Computed values

- gaseous FeMe2, name: dimethyliron: B2GP-PLYP-D3(BJ)//ωB97X-D3(BJ) (remark: not checked against measurements) vertical ionization energy 8.80 eV
- Ru(0001) (clean surface), ordered monolayer of the sulfonic acid C8H18O3S (R-SO3H → RSO3* + ½ H2, R = octyl): r2SCAN+rVV10 on rev-vdW-DF2 geometries (remark: not checked against measurements; a small difference, which magnifies errors) reaction energy per added molecule (on going from 3.17 to 3.97 per nm², negative if favourable) -3.1 eV, reaction energy per added molecule (on going from 3.97 to 4.54 per nm², negative if favourable) -3.2 eV
- diamond cubic elemental silicon, interstitial tungsten (W_{i}), charge +1, spin 1/2, about C3v symmetry, nucleus: Si with 4 Si at 2.35 to 2.36 Å, 4.53 Å from the atom with the most spin, mean of 3 alike: DD-PBE0 on HSE06 geometries (remark: sensitive to the k-mesh; the isotropic part lacks core polarization) isotropic ²⁹Si hyperfine coupling a -9.06 MHz, axial ²⁹Si hyperfine coupling b (A∥ = a + 2b) -0.43 MHz
- rhombohedral aluminium trifluoride, oxygen incorporated on the fluorine sublattice (O_{F}): DD-RSH-CAM (remark: the host's gap may be too wide; this method missed its lab check) transition level above valence band (+1/0) 5.32 eV, transition level below conduction band (+1/0) 10.20 eV, transition level above valence band (0/-1) 8.91 eV, transition level below conduction band (0/-1) 6.60 eV
- an O vacancy with 2 La in place of 2 Hf beside it near the interface of amorphous HfO2 on amorphous In2O3, 2.0 Å into the amorphous HfO2 from interface 1: HISS (remark: one site in one model; shallow levels aren't counted) stable charge across the gap of amorphous In2O3 0.00 e
- rock-salt lanthanum monotelluride in Fm-3m, No. 225, r2SCAN lattice parameters and atomic positions: r2SCAN with spin–orbit coupling + Boltzmann transport with a constant mean free path (remark: the same calculation in r2SCAN missed its lab check; without dispersion, so weakly bound layers or chains may lie too far apart) ordinary weak-field Hall coefficient at 295 K (negative if electron-like) -3.13 ×10⁻¹⁰ m³/C
- formation of Br⁻ and neutral InBr2(thf) by DEA to InBr3(thf) in the gas phase, thf: tetrahydrofuran: B2GP-PLYP-D3(BJ)//ωB97X-D3(BJ) (remark: not checked against measurements) thermochemical threshold energy at 0 K 0.22 eV
- Ag3Sn in Pmmn, slip by [001] on (010), between atomic planes 2.40 Å apart, axes b < c < a: DFT (r2SCAN) (remark: not checked against measurements) unstable stacking fault energy (relaxed only along the normal) 508 mJ/m², fraction of the slip at the energy's maximum (relaxed only along the normal) 0.34, greatest restoring stress (relaxed only along the normal) 4.82 GPa
- pristine C54 TiSi2(001), surface Ti atom (bonded to 8 Si, and to C of the adsorbate; level with the adsorbate-free surface's top heavy atom; one of 2 alike) beside intact adsorbed C2H4, adsorption density 0.64 nm⁻²: PBEsol ΔSCF on r2SCAN+rVV10 geometries (remark: its lab check passed, but had no case like this; the thin slab distorts; the surface is metastable, as it has a lower form) core-level Ti 2p3/2 binding-energy shift (relative to the substrate's own line) 0.36 eV
- the reaction N2* → 2 N* on Ni-terminated δ-Ni2Si(100) (axes b < a < c): rev-vdW-DF2 (remark: a much lower path may exist) N-N distance in the transition state (breaking bond) 1.95 Å, magnitude of the transition state's imaginary frequency (rigid slab) 276 cm-1, net Bader charge on the adsorbate in the transition state -2.35 e, zero-point correction to the forward barrier -0.05 eV
- Si2N2O layer on the (001) surface of silicon, O atom (bonded to 2 Si at 1.61 to 1.66 Å with an angle of 132°; 0.1 Å into the Si from the interface) in a stack: hybrid DFT (HSE06) (remark: one small model of the interface) intrinsic-atomic-orbital (IAO) charge of O (ground state) -0.91 e
- Σ9 (111)/(-1-15)[1-10] asymmetric tilt grain boundary in rock-salt TaC: DFT-PBEsol (remark: not checked against measurements) work of separation 4.46 J/m²
- interstitial O at the Σ5 (310)[001] symmetric tilt grain boundary in fluorite CoSi2, areal solute density 1.12 atoms/nm²: RPBE (remark: not checked against measurements; a lower structure may exist) segregation energy from the same sort of site in bulk CoSi2 (negative if bound) (most stable site) -1.46 eV
- a-In–Ga–Zn–O with cation ratio In:Ga:Zn = 10:1:1, O atom (bonded to 4 In at 2.17 to 2.27 Å), no defects, quench #4: LAK on r2SCAN geometries (remark: such values missed their lab check; a learned potential made the glass) quadrupole coupling C_Q of ¹⁷O 2.88 MHz
- Mo((CH3)3CN)2(N(CH3)2)2 adsorbed on Mo(110) precovered with 4.6 O per nm², lateral cell area: 1.75 nm²: r2SCAN+rVV10//rev-vdW-DF2 (remark: the same calculation in rev-vdW-DF2 missed its lab check on clean surfaces) adsorption energy (negative if bound) -4.72 eV, change in adsorption energy from the clean surface (positive if weaker) 0.56 eV
- rhombohedral IGZO in R3m, No. 160, magnesium incorporated on the indium sublattice (Mg_{In}), orientationally averaged, ordered configuration, -1 charge state, without scattering by free carriers: PBEsol (partly with r2SCAN force constants) + T-matrix and Boltzmann transport (remark: the same calculation in r2SCAN missed its lab check on dopants that give free carriers; the defect's scattering is probably a little low; the real, disordered material conducts heat much less well) threshold defect concentration (lowering the lattice thermal conductivity at 300 K by 10%) 1.4e+20 cm⁻³
- one cobalt atom on an unsupported, defect-free monolayer of InSe, transition state for permeation through the layer: r2SCAN+rVV10 deformation energy of the sheet 1.19 eV
- an O vacancy near the interface of HfO2/SiO2 on Si(001), 1.6 Å into the amorphous SiO2 from interface 2, the first interface of SiO2 with HfO2, at a site bonded to 2 Si, Fermi level at the VBM of Si, against O2 molecules: hybrid DFT (HSE06) (remark: one site in one model; not checked against measurements) formation energy (charge 0) 5.16 eV
- Cl adatom on the Ir(111) surface with an initial Cl areal density of 6.8 nm⁻², lateral cell area: 1.03 nm²: rev-vdW-DF2 shortest bond from adsorbate Cl to surface Ir 2.33 Å
- zinc-blende SiGe in F-43m, No. 216, interstitial magnesium (Mg_{i}), ordered alloy, lowest-energy configuration along the migration path: DFT-PBEsol (remark: not checked against measurements) isotropic principal value of the elastic dipole (positive if it expands the crystal) (charge +2, Fermi level at the valence band top) 8.5 eV
- elementary step CCN* + * → C2* + N* on NbSi2(10-12) with Si termination: harmonic transition-state theory on optB88-vdW//rev-vdW-DF2 (remark: the same calculation in rev-vdW-DF2 missed its lab check on barriers; the surface itself rearranges) log10 of the forward rate constant in s⁻¹ (200 °C) 1.7, log10 of the forward rate constant in s⁻¹ (300 °C) 3.8, log10 of the forward rate constant in s⁻¹ (400 °C) 5.2, log10 of the backward rate constant in s⁻¹ (300 °C, per site at unit coverages) 1.7
- bare Cu2O(111), surface Cu atom (bonded to 2 O; 0.7 Å below the surface's top heavy atom; one of 12 alike): r2SCAN+rVV10 (remark: another termination may be more stable; the surface is metastable, as it has a lower form) shortest bond length Cu-O 1.80 Å, longest bond length Cu-O 1.84 Å
- a-In–Ga–Zn–O with cation ratio In:Ga:Zn = 4:2:3, In atom (bonded to 6 O; 2.34 Å from the defect) at interstitial H (charge -1; as a hydroxyl; nearest metals In at 2.3 Å, Zn at 2.5 Å, In at 2.6 Å, Zn at 2.8 Å and In at 2.9 Å): LAK on r2SCAN geometries (remark: such values missed their lab check, which had only other elements; a learned potential made the glass; metals trap two of the electrons, and in HSE06 such forms are almost never as stable as charge +1; includes a lasting rearrangement of the glass) quadrupole coupling C_Q of ¹¹⁵In 189 MHz
- Ta2N in P-31m: r2SCAN+rVV10//rev-vdW-DF2 (remark: not checked against measurements) formation energy -1.08 eV per atom; vs observed: formation enthalpy -270.7 kJ/mol, or -0.9352 eV/atom (298.15 K, combustion bomb calorimetry)